CsInSe$_2$ (space group I$\bar{4}$m2), keeping the CsInTe$_2$ lattice by WC => calculated smallest direct gap 0.474 eV
C$_2$CdNiO$_6$ (space group R$\bar{3}$), +2% (0001) biaxial strain by PBEsol+DMFT => largest lasting moment of a d shell in the paramagnet 1.886 μB, largest instantaneous moment of a d shell 1.917 μB
Al$_2$Ga$_3$InN$_6$ (space group Pmm2) by DD-r2SCANH => calculated smallest direct gap 3.223 eV
Sn8GeSi (space group I-4) by DFT-LDA => density of states within about 0.2 eV of the Fermi level 0.013 states/eV per atom
Fe$_3$Ga$_2$InNb$_3$Ni$_3$ (space group Imm2) by HSE06 hybrid DFT => calculated band gap 0.00 eV
BaIn$_2$ (space group Imma), +1.5% (001) biaxial strain by r2SCAN+SOC => volume 33.1 Å³ per atom
BrCa$_2$H$_2$I (space group P4mm) by PBEsol+D3(BJ) (remark: doubtful: it relaxed to a cell whose proportions differ from the given one's by over 8%) => elastic Debye temperature 315.3 K
ScPt2Si2 (space group C2/m) by MACE-MPA-0 (machine-learned potential) => volume 16.8 Å³ per atom
CdLi$_2$Te$_4$Th (space group P2/m) by HSE06 hybrid DFT => formation energy -1.05 eV per atom
GaRu$_3$Ti$_2$ (space group P4/mmm) by DFT (PBEsol) => formation energy -0.66 eV per atom
Cd3Hg3S4Se2 (space group P3m1) by DFT (PBEsol) => lowest optical phonon at the zone centre (negative if imaginary) 18.45 cm⁻¹
ordered Sn$_{0.9}$Si$_{0.1}$ (space group R3m), +3% (0001) biaxial strain by DFT (PBEsol) (remark: without LO-TO splitting) => highest zone-center phonon 286 cm⁻¹
MgO$_3$Zn$_2$ (space group I$\bar{4}$m2), at 6 GPa by r2SCAN meta-GGA => lattice constant a 3.199 Å, lattice constant c 13.36 Å, density 4.936 g/cm³, mean distance to the nearest neighbour 1.944 Å, shortest distance from Zn to its first shell of neighbours 1.954 Å, longest distance from Zn to its first shell of neighbours 1.956 Å
La$_2$O$_5$Si (space group I4$_1$/amd) by DFT (PBEsol) => electron effective mass 0.68 electron masses
Ge$_2$Mo$_2$TaTi (space group P4mm) by SevenNet-0 (machine-learned potential) (remark: without LO-TO splitting) => highest zone-center phonon 227 cm⁻¹
greenockite (CdS) by DFT (PBEsol) => volume 24.7 Å³ per atom; vs lab value: volume = 25.12 Å³/atom (diffraction)
IO$_4$Sb$_3$ (space group P4/mmm) by optB88-vdW => hole mass (harmonic mean over directions) 0.623 m_e
FrCs3Cl4 (space group Cmmm) by r2SCAN meta-GGA (remark: without LO-TO splitting) => highest zone-center phonon 136 cm⁻¹
AgCaH$_4$Rb (space group I4mm), keeping the RbKCaH$_4$ lattice by HISS+SOC => calculated smallest direct gap 3.627 eV
FeNb$_5$ (space group Cmmm) by HSE06 hybrid DFT => density of states within about 0.2 eV of the Fermi level 0.581 states/eV per atom
ordered PbCdSe$_{1.5}$Te$_{0.5}$ (space group Pm) by DFT (PBEsol) => mean distance from the Pb site to its 4 nearest neighbours 2.963 Å
Al$_3$NP$_2$ (space group P$\bar{4}$m2) by DFT (PBEsol) => calculated band gap 0.35 eV
Sr2TaNO3 (space group Cmcm) by DFT (PBEsol) (remark: without LO-TO splitting) => highest zone-center phonon 980 cm⁻¹
AlPS$_2$SeTe (space group P1), superlattice with 1/1 periodicity by DFT (PBEsol) => transverse speed of sound in a polycrystal 1.886 km/s, elastic Debye temperature 211.9 K
CuRu$_4$Ta$_3$ (space group Pmmm) by MACE-MPA-0 (machine-learned potential) => shear modulus (Hill average) 96.84 GPa, Young's modulus (Hill average) 258.1 GPa, Poisson's ratio (Hill average) 0.333, longitudinal speed of sound in a polycrystal 5.281 km/s, transverse speed of sound in a polycrystal 2.645 km/s, elastic Debye temperature 356.9 K
CaRb$_2$Se$_4$Th (space group P2/m) by PBEsol+SOC (remark: doubtful: it includes the strain energy of another functional's geometry) => formation energy -1.65 eV per atom
Cu2CdSnTe4 (space group I-42m), -1.6% uniaxial strain along [001] by MACE-MPA-0 (machine-learned potential) => energy relative to the unstrained cell 0.638 meV/atom, uniaxial stress, positive in tension -0.400 GPa
Ag$_2$CdGeSe$_2$Te$_2$ (space group C2) by DFT-LDA (remark: without LO-TO splitting) => highest zone-center phonon 252 cm⁻¹
As$_4$BGaIn$_2$ (space group Pmm2) by DFT (PBEsol) => elastic Debye temperature 299.5 K
Gd3CuO6 (space group P-1) by SevenNet-l3i5+D3(BJ) (machine-learned potential) => volume 13.4 Å³ per atom
ordered CdSn$_{0.5}$Si$_{0.5}$As$_2$ (space group I$\bar{4}$) by DFT (PBEsol) (remark: without LO-TO splitting) => highest zone-center phonon 367 cm⁻¹
MgAl2Se4 (space group I-42m) by DFT-LDA => electron effective mass 0.18 electron masses